First-principles data

half-Heusler LiZnAs [F-43m] / r2SCAN / volume per atom 17 Å³ per atom
geikielite (MgTiO3) [R-3] / r2SCANh / volume per atom 10 Å³ per atom; vs observed: volume 10.26 Å³/atom (diffraction)
Nb2TeBr3 [C2/m] / r2SCAN+D4 / volume per atom 27 Å³ per atom
InGaW6Te6 [Pm] / r2SCAN / volume per atom 26 Å³ per atom
Sm2Ni2I [P63/mmc] / r2SCAN / volume per atom 24 Å³ per atom
IrPd4Pt19Cu8 [Cmmm] / r2SCAN / volume per atom 14 Å³ per atom
Tm2Be2O5 [P-1] / r2SCAN / volume per atom 12 Å³ per atom
AuAl7F24 [I4/m] / r2SCAN0 / volume per atom 12 Å³ per atom